cubic KF (Fm-3m, no. 225), (0 0 1) face, d_slab = 13.5 Å
functional: DFT-PBEsol
E_vac − E_VBM: 6.07 eV
expt.: KF (Fm-3m): ionisation energy 10.44 eV (photoelectric threshold)

orthorhombic TiVO4 (Cmmm, no. 65), (1 0 0) face, d_slab = 6.5 Å
functional: PW91
E_vac − E_VBM: 5.62 eV

tetragonal LaBC (I4mm, no. 107), (1 0 0) face, d_slab = 8.0 Å
functional: DFT (r2SCAN)
E_vac − E_VBM: 1.92 eV

rock-salt KCl (Fm-3m), (001) surface, 6.2 Å film
functional: DFT-PBE
E_vac − E_VBM: 6.17 eV
expt.: KCl (Fm-3m): ionisation energy 8.72 eV (photoelectric threshold)

HfZrO4, (001) surface slab, approximately 8 Å in thickness, {101}-oriented with respect to the parent tetragonal axes
functional: RPBE
E_vac − E_VBM: 6.08 eV

trigonal Ga2AlAs3 (P3m1, no. 156), (11-20) face, d_slab = 10.2 Å
functional: SCAN
E_vac − E_VBM: 5.27 eV

rhombohedral BiSbSTe2 (R3m, no. 160), 2D slab, layer count 2
functional: DFT (LDA)
remark: doubtful
E_vac − E_VBM: 4.69 eV

GaP, (1 1 0) face, d_slab = 7.7 Å
functional: DFT (LDA)
E_vac − E_VBM: 5.46 eV
expt.: ionisation energy 5.98 eV (single crystal, (110) face, 1x1 surface)

α-GeS, 2D slab, 1L
functional: DFT (r2SCAN)
E_vac − E_VBM: 5.17 eV
expt.: GeS (orthorhombic (GeS-type, Pnma)): ionisation energy 5.7 eV (photoemission)

trigonal HfSSe (P-3m1, no. 164), 2D slab, layer count 2
functional: HSE03
E_vac − E_VBM: 6.13 eV

monoclinic Ba2LaNbO6 (C2/m, no. 12), (0 1 0) face, d_slab = 6.1 Å
functional: DFT-PBEsol
E_vac − E_VBM: 4.65 eV

beta-InGaO3, (1 0 0) face, d_slab = 12.7 Å
functional: DFT-PBEsol
E_vac − E_VBM: 6.74 eV